Within HISS, Cd₂BiSbO₆ (R-3) is found to have a theoretical band gap E_g of 3.89 eV.
Within PBEsol, Ta₂W₃C₂N₃ (P3m1) is found to have an enthalpy of formation of -0.63 eV atom⁻¹.
CaCu₂Au₃ (P6/mmm) was studied in PET-OMAD-S (machine-learned potential), where its lowest optical phonon frequency at Γ (imaginary shown as negative) equals 39.32 cm⁻¹.
TiNiGe (P-6m2) was studied in SevenNet-0 (machine-learned potential), where its lowest optical phonon frequency at Γ (imaginary shown as negative) equals 110.5 cm⁻¹.
Within PBEsol, InAlSb₂ (P-4m2) (+1.6% equibiaxial strain in (001), other strain components zero) is found to have a lowest optical phonon frequency at Γ (imaginary shown as negative) of 40.48 cm⁻¹.
HfZr₂VN₄ (P2/m) was studied in r2SCAN, where its average volume per atom equals 11.4 Å^3/atom.
Pb₄PtS₄Se (R-3m) was studied in rev-vdW-DF2, where its lowest optical phonon frequency at Γ (imaginary shown as negative) equals 31.04 cm⁻¹.
LiLuS2 (I41/amd) was studied in PBEsol, where its average electronic part of the relative permittivity equals 6.512, its long-wavelength index of refraction (isotropic average) equals 2.552 and its refractive index difference n_e − n_o equals -0.067.
Within HSE06, SrFeCoSi2 (I-4m2) (+2.25% biaxial strain in the (001) plane, other dimensions held) is found to have a lowest optical phonon frequency at Γ (imaginary shown as negative) of 133.8 cm⁻¹.
Within HSE06, Sr₃PdAs₄ (Immm) is found to have a bulk modulus B of 53 GPa.
SiGeCl4 (Pmn21) (+1% biaxial strain in the (100) plane) was studied in HSE06+D3, where its theoretical min. direct gap equals 2.966 eV, its strain energy equals 0.011 meV per atom and its mean in-plane normal stress in the tension-positive convention equals 0.118 GPa.
In experiments on NaBaBi (P-62m), the volume is 36.16 Å³/atom (diffraction). Within LDA, NaBaBi (P4/nmm) is found to have an average volume per atom of 34.5 Å^3/atom.
Within PBEsol, magnesium fluosilicate (Fm-3m) is found to have a lowest optical phonon frequency at Γ (imaginary shown as negative) of -47.49 cm⁻¹, an average electronic part of the relative permittivity of 1.855, a long-wavelength index of refraction (isotropic average) of 1.362 and a refractive index difference n_e − n_o of 0.000.
In experiments on HfO2 (monoclinic, P21/c), the thermal conductivity is 1.14 W/(m K) and the thermal conductivity is 1.67 W/(m K) (311 K). In experiments on HfO2 (phase not stated), the thermal conductivity is 1.73 W/(m K) (ceramic, density 9.0 g/cm3). Within r2SCAN, anatase hafnium(IV) oxide is found to have a lowest optical phonon frequency at Γ (imaginary shown as negative) of 120.2 cm⁻¹, an average lattice thermal conductivity at 300 K of 19.09 W/m·K, a κ_ph(300 K) perpendicular to the c axis of 23.26 W/m·K, a κ_ph ∥ c at 300 K of 10.75 W/m·K and an average lattice thermal conductivity of the isotopically pure crystal at 300 K of 19.17 W/m·K.
Within PET-MAD-S 1.6 (machine-learned potential), AcKSe₂ (R-3m) (-3% equibiaxial strain in (0001), other strain components zero) is found to have a strain energy of 16.96 meV per atom and a mean in-plane normal stress in the tension-positive convention of -2.816 GPa.
SrMg₂InSn (I4mm) (sheared by +5.4% between the [110] and [001] axes) was studied in HISS+SOC, where its density of states N(E) averaged over approximately E_F ± 0.2 eV equals 0.209 states/eV per atom, its strain energy equals 9.169 meV per atom and its stress in shear equals 1.931 GPa.
Sr₂Ca₂AsS₂Cl (Imm2) was studied in OFR2 (remark: doubtful), where its electron band mass equals 0.43 mₑ.
Na₂AgCl₃ (Immm) (+2% equibiaxial strain in (001), other strain components zero) was studied in HSE06, where its lowest optical phonon frequency at Γ (imaginary shown as negative) equals 48.07 cm⁻¹.
Ba₂AuAs (R3m) was studied in PBEsol, where its lowest optical phonon frequency at Γ (imaginary shown as negative) equals 51.66 cm⁻¹, its average lattice thermal conductivity at 300 K equals 0.821 W/m·K, its κ_ph(300 K) perpendicular to the c axis equals 0.860 W/m·K, its κ_ph ∥ c at 300 K equals 0.742 W/m·K and its average lattice thermal conductivity of the isotopically pure crystal at 300 K equals 0.821 W/m·K.
GaAl₃P₃Sb (Cm) was studied in r2SCAN-L, where its electron band mass equals 0.19 mₑ.
YTi₃ (Cmcm) was studied in LDA, where its theoretical band gap E_g equals 0.00 eV.
ZnGa₂STe₂Se (P1) ((100) biaxial strain, ε = -0.8%) was studied in r2SCAN, where its lowest optical phonon frequency at Γ (imaginary shown as negative) equals 67.35 cm⁻¹, its average electronic part of the relative permittivity equals 7.612 and its long-wavelength index of refraction (isotropic average) equals 2.759.
Within r2SCAN+rVV10, La₃YAs₄ (Cmmm) is found to have a density of states N(E) averaged over approximately E_F ± 0.2 eV of 0.047 states/eV per atom.
Ti₃NiPd₂Ge₃ (Amm2) was studied in r2SCAN+rVV10, where its enthalpy of formation equals -0.72 eV atom⁻¹.